## orthorhombic Y2Ge3 in Immm, #71
r²SCAN results
highest mode slope: 4.8 cm-1/GPa
highest mode Gruneisen parameter: 1.58
least Gruneisen parameter of modes from 50 cm-1: 0.3
bulk modulus: 79 GPa

## SrSeO3 in P21/m
r²SCAN results
highest mode slope: 4.9 cm-1/GPa
highest mode Gruneisen parameter: 0.34
least Gruneisen parameter of modes from 50 cm-1: 0.01
bulk modulus: 55 GPa

## cubic ordered In0.25Al0.75As in P-43m, #215
r²SCAN results
highest mode slope: 5.5 cm-1/GPa
highest mode Gruneisen parameter: 1.06
least Gruneisen parameter of modes from 50 cm-1: -1.4
bulk modulus: 71 GPa

## Mo3Al8 in C2/m
r²SCAN results
highest mode slope: 3.4 cm-1/GPa
highest mode Gruneisen parameter: 1.22
least Gruneisen parameter of modes from 50 cm-1: 1.22
bulk modulus: 153 GPa

## stillwellite-type BaBAsO5
r²SCAN results
highest mode slope: 5.7 cm-1/GPa
highest mode Gruneisen parameter: 0.42
least Gruneisen parameter of modes from 50 cm-1: -5.7
bulk modulus: 83 GPa

## cubic Pt3Bi2S2 in I213, #199
r²SCAN results
highest mode slope: 2.8 cm-1/GPa
highest mode Gruneisen parameter: 0.64
least Gruneisen parameter of modes from 50 cm-1: 0.3
bulk modulus: 81 GPa

## orthorhombic Ca2CdAs2 in Cmc21, #36
r2SCAN+rVV10 results
highest mode slope: 8.7 cm-1/GPa
highest mode Gruneisen parameter: 1.58
least Gruneisen parameter of modes from 50 cm-1: -0.3
bulk modulus: 45 GPa

## Pb3Zn3V2TeO14 in P321
r²SCAN results
highest mode slope: -0.1 cm-1/GPa
highest mode Gruneisen parameter: 0.00
least Gruneisen parameter of modes from 50 cm-1: -2.2
bulk modulus: 66 GPa

## Sb4Se3S3 in P21/m
r2SCAN+rVV10 results
highest mode slope: -3.4 cm-1/GPa
highest mode Gruneisen parameter: -0.26
least Gruneisen parameter of modes from 50 cm-1: -0.32
bulk modulus: 24 GPa

## cubic ordered In0.75Ga0.25P in P-43m, #215
r²SCAN results
highest mode slope: 5.4 cm-1/GPa
highest mode Gruneisen parameter: 1.16
least Gruneisen parameter of modes from 50 cm-1: -1.2
bulk modulus: 72 GPa

## Mg2TiO4 in P4122
r²SCAN results
highest mode slope: 4.1 cm-1/GPa
highest mode Gruneisen parameter: 0.90
least Gruneisen parameter of modes from 50 cm-1: -0.03
bulk modulus: 160 GPa
measured: Mg2TiO4 (cubic inverse spinel, Fd-3m): bulk modulus 152 GPa (ultrasonic measurements)

## rhombohedral PbSnTe2 in R-3m, #166
r2SCAN+rVV10 results
highest mode slope: 3.3 cm-1/GPa
highest mode Gruneisen parameter: 1.40
least Gruneisen parameter of modes from 50 cm-1: 1.4
bulk modulus: 46 GPa

## alpha-PbO2-type GeO2
r²SCAN results
highest mode slope: 4.8 cm-1/GPa
highest mode Gruneisen parameter: 1.55
least Gruneisen parameter of modes from 50 cm-1: -0.07
bulk modulus: 262 GPa
measured: bulk modulus 256 GPa (powder, diamond-anvil X-ray diffraction)

## corundum-type Mg4Nb2O9
r²SCAN results
highest mode slope: 3.7 cm-1/GPa
highest mode Gruneisen parameter: 0.74
least Gruneisen parameter of modes from 50 cm-1: 0.47
bulk modulus: 160 GPa

## tetragonal MoP in I41md, #109
r²SCAN results
highest mode slope: 2.4 cm-1/GPa
highest mode Gruneisen parameter: 1.22
least Gruneisen parameter of modes from 50 cm-1: 1.22
bulk modulus: 229 GPa
measured: MoP (WC-type hexagonal, P-6m2): bulk modulus 213 GPa (powder, 300 K, high-pressure synchrotron XRD)

## monoclinic Sr2CoMoO6 in C2/m, #12
r2SCAN+U results
highest mode slope: 5.2 cm-1/GPa
highest mode Gruneisen parameter: 0.96
least Gruneisen parameter of modes from 50 cm-1: 0.32
bulk modulus: 148 GPa

## 3R-CuInO2
r²SCAN results
highest mode slope: 6.2 cm-1/GPa
highest mode Gruneisen parameter: 1.23
least Gruneisen parameter of modes from 50 cm-1: -0.1
bulk modulus: 133 GPa

## CaCr2O4 in Pnma
r2SCAN+U results
highest mode slope: 4.5 cm-1/GPa
highest mode Gruneisen parameter: 1.25
least Gruneisen parameter of modes from 50 cm-1: 0.4
bulk modulus: 194 GPa
measured: bulk modulus 183 GPa (295 K, synchrotron X-ray diffraction to 16.2 GPa)

## monoclinic AlNbO4
r²SCAN results
highest mode slope: 5.4 cm-1/GPa
highest mode Gruneisen parameter: 1.12
least Gruneisen parameter of modes from 50 cm-1: -0.95
bulk modulus: 193 GPa

## ferrobustamite (Ca5FeSi6O18)
r2SCAN+U results
highest mode slope: 7.6 cm-1/GPa
highest mode Gruneisen parameter: 0.72
least Gruneisen parameter of modes from 50 cm-1: -2.2
bulk modulus: 104 GPa

## tetragonal Yb2IrIn8 in P4/mmm, #123
r²SCAN results
highest mode slope: 4.9 cm-1/GPa
highest mode Gruneisen parameter: 1.80
least Gruneisen parameter of modes from 50 cm-1: 1.0
bulk modulus: 65 GPa

## Bi2Ge3Te6 in R3m
r2SCAN+rVV10 results
highest mode slope: 2.4 cm-1/GPa
highest mode Gruneisen parameter: 0.38
least Gruneisen parameter of modes from 50 cm-1: 0.1
bulk modulus: 30 GPa

## cubic ordered GaAs0.75P0.25 in P-43m, #215
r²SCAN results
highest mode slope: 6.3 cm-1/GPa
highest mode Gruneisen parameter: 1.41
least Gruneisen parameter of modes from 50 cm-1: -1.0
bulk modulus: 76 GPa

## hexagonal Y2O2S
r²SCAN results
highest mode slope: 3.0 cm-1/GPa
highest mode Gruneisen parameter: 0.80
least Gruneisen parameter of modes from 50 cm-1: 0.76
bulk modulus: 127 GPa

## Ag3RuF8 in C222
r²SCAN results
highest mode slope: 8.5 cm-1/GPa
highest mode Gruneisen parameter: 0.21
bulk modulus: 15 GPa

## sulvanite Cu3NbTe4 in P-43m, #215
r2SCAN+rVV10 results
highest mode slope: 2.1 cm-1/GPa
highest mode Gruneisen parameter: 0.30
least Gruneisen parameter of modes from 50 cm-1: -0.2
bulk modulus: 38 GPa

## orthorhombic IrF4 in Fdd2, #43
r²SCAN results
highest mode slope: -0.7 cm-1/GPa
highest mode Gruneisen parameter: -0.04
least Gruneisen parameter of modes from 50 cm-1: -0.05
bulk modulus: 34 GPa

## orthorhombic GeSe2 in Ibam, #72
r2SCAN+rVV10 results
highest mode slope: 3.4 cm-1/GPa
highest mode Gruneisen parameter: 0.12
least Gruneisen parameter of modes from 50 cm-1: -0.5
bulk modulus: 12 GPa

## rhombohedral ErAu3Al7 in R-3c, #167
r²SCAN results
highest mode slope: 5.8 cm-1/GPa
highest mode Gruneisen parameter: 1.77
least Gruneisen parameter of modes from 50 cm-1: 0.4
bulk modulus: 114 GPa

## Sc2TiO5 in Cmc21
r²SCAN results
highest mode slope: 5.3 cm-1/GPa
highest mode Gruneisen parameter: 1.23
least Gruneisen parameter of modes from 50 cm-1: -5.0
bulk modulus: 172 GPa

## beta-AgBiSe2
r²SCAN results
highest mode slope: 3.5 cm-1/GPa
highest mode Gruneisen parameter: 1.40
least Gruneisen parameter of modes from 50 cm-1: 1.0
bulk modulus: 61 GPa

## rhombohedral ScCrN2 in R-3m, #166
r²SCAN results
highest mode slope: 3.1 cm-1/GPa
highest mode Gruneisen parameter: 1.12
least Gruneisen parameter of modes from 50 cm-1: 1.12
bulk modulus: 238 GPa